First-principles data

According to PBE+D3, the (101) face of CuO in P42/mmc, tetragonal (10.2-Å-thick slab) has a vacuum work function of 5.41 eV. Measurements on CuO (tenorite, C2/c) find a work function of 5.3 eV.
At the rev-vdW-DF2 level, an isolated sheet of 1T'-TaTe2 in C2/m, monoclinic (1L) shows a formation energy from the elements of -0.24 eV atom⁻¹.
According to HSE06@PBE, In6P5As in R3, rhombohedral has a calculated band gap of 0.92 eV.
At the r2SCAN level, Ta substituting for Hf in HfZrC in Pmn21 (1 in 8) shows an energy of substitution of 0.17 eV.
At the LDA level, N substituting for O (next to 2 Si and 1 Sn) in SnSi3O8 in Cmmm (3.12% N) shows a unit-cell parameter a of 5.994 angstrom, a b lattice parameter of 6.177 angstrom, a lattice parameter c of 5.641 angstrom, a ⟨dNN⟩ (dopant site, 3-fold coordination) of 1.851 angstrom and a change in average atomic volume of 0.467 %.
According to PBEsol, a S atom occupying a C lattice site (SC) (next to 6 Hf) in Ta3Hf2C5 in C2/m, monoclinic (1 in every 15 substituted) has a unit-cell parameter a of 5.562 angstrom, a b lattice parameter of 3.210 angstrom, a lattice parameter c of 13.23 angstrom, a ⟨dNN⟩ (dopant site, 6-fold coordination) of 2.454 angstrom and a change in average atomic volume of 2.419 %.
According to PBE+D3(BJ), an isolated sheet of CuSnO2 in P4mm, tetragonal (4 ML) (remark: doubtful) has a vacuum work function of 4.92 eV.
At the PW91 level, Si2GeO6 in C2 (remark: doubtful: it includes the strain energy of another functional's geometry) shows an E_mix (ref. SiO2 and GeO2, both P3221) of 14.82 meV per atom.
According to PBEsol, O substituting for N (site 6 of 6) in Ga5AlN6 in P3m1 (16.7% O) has a unit-cell parameter a of 3.183 angstrom, a lattice parameter c of 15.77 angstrom, a ⟨dNN⟩ (dopant site, 4-fold coordination) of 2.031 angstrom and a change in average atomic volume of 2.809 %.
According to PBEsol, the (0001) face of corundum V2O3 in R-3c, rhombohedral (9.5-Å-thick slab) has a total magnetic moment per atom of 0.54 μB per atom.
At the vdW-DF-C09 level, a Cu atom occupying a Ti lattice site (CuTi) in TiZr2HfO8 in Pm, monoclinic (1 in every 4 substituted) (remark: doubtful) shows a total magnetization of the cell of 0.001 Bohr magnetons and a maximum site-projected spin moment of 0.000 Bohr magnetons.
At the PBEsol+D3(BJ) level, Al4AsP3 in P-43m shows an average volume per atom of 20.5 Å3/atom.
According to PBE+D4, Li substituting for Hg in HgTe in P3221 (1 in 12) (remark: doubtful: it includes the strain energy of another functional's geometry) has an energy of substitution of -0.98 eV.
According to PBE+D3(BJ), P2Se3 in C2/m has an average distance between Se and its 3 nearest neighbours of 2.501 angstrom.
According to r2SCAN+D3(BJ), an Al atom occupying a Sn lattice site (AlSn) (site 4 of 4) in Sn4S7Te in P3m1, trigonal (25% Al-doped) has a DOS within ~0.4 eV of EF of 0.282 states/eV per atom.
According to r2SCAN, the (100) face of alpha-CdSO4 (9.8-Å-thick slab) has a surface energy of 0.48 J m-2.
According to PBE, a neutral Si vacancy (next to 1 C) in Si7C in P-43m (32-atom cell) has a DOS within ~0.4 eV of EF of 0.218 states/eV per atom.
According to PET-OMAD-S+D3(BJ) (machine-learned potential), the (010) face of InYB2N4 in Cm, monoclinic (7.2-Å-thick slab) has a surface energy of 0.64 J m-2.
At the SCAN level, the (11-20) face of GaAl2As3 in P3m1, trigonal (8.0-Å-thick slab) shows an electron affinity of 4.17 eV.
According to rSCAN, the (100) face of GeSiO4 in Cmmm, orthorhombic (6.1-Å-thick slab) (remark: doubtful: it includes the strain energy of another functional's geometry) has a surface energy of 1.13 J m-2.
At the PBEsol level, galena (PbS) in Fm-3m, cubic shows an average volume per atom of 25.7 Å3/atom. When it is measured, the volume is 25.91 Å³/atom (150 K, diffraction).
At the PBEsol level, Al4InP5 in R3m, rhombohedral (remark: without LO-TO splitting) shows an ω_max(Γ) of 465 cm^-1.
At the r2SCAN level, the (001) face of B20 NiSi in P213, cubic (9.0-Å-thick slab) shows a DOS within ~0.2 eV of EF of 0.277 states/eV per atom.
According to PBEsol, TaHf2C3 in Immm, orthorhombic has a DOS within ~0.4 eV of EF of 0.227 states/eV per atom.